Computed values

Crystal	Symmetry	System	Method	Result	measured
KRbMn$_{2}$O$_{3}$	R$\bar{3}$m	at 3 GPa	PBE	cell length a 5.944 Å; unit-cell parameter c 14.53 Å; crystallographic density D$_{x}$ 3.165 g/cm^3; average distance from each atom to its closest neighbor 2.163 Å; average nearest-neighbor distance at the 3-coordinate Mn site 1.840 Å	-
In$_{2}$GaAs$_{3}$	I$\bar{4}$m2	-	PBE	cell length a 4.271 Å; unit-cell parameter c 18.17 Å; crystallographic density D$_{x}$ 5.251 g/cm^3; average distance from each atom to its closest neighbor 2.597 Å	-
W$_{2}$MoN$_{3}$	Amm2	-	PBE	cell length a 2.888 Å; cell length b 2.872 Å; unit-cell parameter c 14.94 Å; crystallographic density D$_{x}$ 13.55 g/cm^3; average distance from each atom to its closest neighbor 2.186 Å; shortest N–neighbor distance in the first coordination shell 2.165 Å	-
RuCo$_{2}$Si$_{6}$	P$\bar{3}$m1	-1% biaxial strain in the (11-20) plane	PBEsol	cell length a 3.757 Å; unit-cell parameter c 9.550 Å; crystallographic density D$_{x}$ 5.454 g/cm^3; average distance from each atom to its closest neighbor 2.277 Å; shortest Ru–neighbor distance in the first coordination shell 2.414 Å; d$_{max}$ from Ru to its first coordination shell 2.496 Å	-
TaAs	I41md	+1% biaxial strain in the (001) plane	PBEsol	cell length a 3.467 Å; unit-cell parameter c 11.48 Å; crystallographic density D$_{x}$ 12.32 g/cm^3; average distance from each atom to its closest neighbor 2.602 Å; shortest As–neighbor distance in the first coordination shell 2.602 Å; d$_{max}$ from As to its first coordination shell 2.622 Å	unstrained TaAs (body-centred tetragonal NbAs type, I41md): a = 3.435, c = 11.641 Å (literature crystal structure determination)
NbTi$_{3}$Si$_{8}$	Pmm2	-1% uniaxial strain along [100]	PBEsol	cell length a 3.484 Å; cell length b 3.583 Å; unit-cell parameter c 13.47 Å; crystallographic density D$_{x}$ 4.553 g/cm^3; average distance from each atom to its closest neighbor 2.491 Å; shortest Si–neighbor distance in the first coordination shell 2.397 Å	-
half-Heusler ZrPdSn	-	-1.5% biaxial strain in the (111) plane	PBE	cell length a 6.353 Å; crystallographic density D$_{x}$ 8.201 g/cm^3; average distance from each atom to its closest neighbor 2.739 Å; shortest Sn–neighbor distance in the first coordination shell 2.742 Å; d$_{max}$ from Sn to its first coordination shell 2.778 Å; lattice strain Δd/d$_{0}$ of the (111) planes 1.173 %	unstrained ZrPdSn (AgAsMg type, F-43m): density = 8.32 g/cm³ (powder, X-ray density); unstrained ZrPdSn (F-43m): a = 6.321 Å (diffraction)
NaMgHBr2	Pmmm	-	PBEsol	cell length a 3.710 Å; cell length b 3.761 Å; unit-cell parameter c 7.443 Å; crystallographic density D$_{x}$ 3.327 g/cm^3; average distance from each atom to its closest neighbor 2.468 Å	-